Computed values

When In6PSb5 [C2, no. 5] is calculated with DFT-HSE06, the computed smallest direct gap is 0.322 eV.
When InAlS3 [C2/m] is calculated with DFT (LDA), the computed smallest direct gap is 1.287 eV.
When β-UCdO4(010) surface (slab thickness = 14.1 Å) is calculated with DFT-PBEsol, the computed smallest direct gap is 1.933 eV.
When a (110) film of HgZnS2 (about 8 Å thick (on the ordered crystal's own axes), with Te for the outermost S) is calculated with DFT-HSE06, the computed smallest direct gap is 2.348 eV.
We ran DFT-HSE06 on a (10-10) film of LiLaAg2P2 (about 15 Å thick, orientation given in the ordered crystal's axes, with gold in place of the outermost silver) and found that its computed smallest direct gap is 0.784 eV.
Experiment gives bulk CdF2 (Fm-3m) a smallest direct gap of 8.4 eV. We ran HSEsol+SOC on CdF2(110) surface [P42/mnm, no. 136] (slab thickness = 10.8 Å) and found that its computed smallest direct gap is 4.373 eV.
When Zn2AlNO2 [Cmc21, no. 36] is calculated with N12-SX, the computed smallest direct gap is 3.530 eV.
When AcZnAsO(101) surface [P4/nmm, no. 129] (slab thickness = 11.3 Å) is calculated with DFT-r2SCAN, the computed smallest direct gap is 1.116 eV.